Calculated properties

formula	symmetry	case	theory	remark	result	measured
orthorhombic GeV₃C₃Sn	Amm2	-	DFT-PBEsol	-	atomic volume 14.4 Å^3/atom	-
Heusler NbCo₂Al	-	-	DFT-r2SCAN	without LO-TO splitting	ω_max(Γ) 324 cm⁻¹	-
orthorhombic Ga₂Al₂N₃P	Cmm2	-	DFT-r2SCAN	-	lowest q = 0 optical phonon frequency ν_opt (minus sign if imaginary) 154.9 cm⁻¹; Tr(κL)/3 at room temperature 46.27 W m⁻¹ K⁻¹; mean κ_lat of the monoisotopic crystal at room temperature 47.44 W m⁻¹ K⁻¹	-
rhombohedral Al₄BN₅	R3m	-	SevenNet-0 (machine-learned potential)	without LO-TO splitting	ω_max(Γ) 1086 cm⁻¹	-
zinc-blende ZnSe	F-43m	+2.25% uniaxial strain along [110]	LDA+U	without LO-TO splitting	ω_max(Γ) 219 cm⁻¹	unstrained ZnSe (zincblende, F-43m): highest zone-centre phonon = 207 cm⁻¹ (Raman scattering)
hexagonal HfOsP	P-62m	with the lattice vectors of TiOsP	DFT-PBEsol	-	300 K lattice-scattering resistivity in the basal plane 251.0 μΩ·cm; c-axis resistivity due to electron-phonon scattering at room temperature 51.63 μΩ·cm; λep 1.273; electron mean free path (EMFP) at room temperature 1.610 nm	-
L12 NbRu₃	-	-	PET-OMAD-S (machine-learned potential)	-	atomic volume 14.3 Å^3/atom	-
monoclinic lead zirconium oxide	P2₁/m	P = 16 GPa	DFT-PBEsol	-	lowest q = 0 optical phonon frequency ν_opt (minus sign if imaginary) 65.32 cm⁻¹; mean clamped-ion dielectric constant 6.851; static refractive index n(0) averaged over directions 2.618	PbZrO3 (Pbam) at ambient pressure: electronic permittivity = 4.8, refractive index = 2.16 (at 589 nm, least principal value)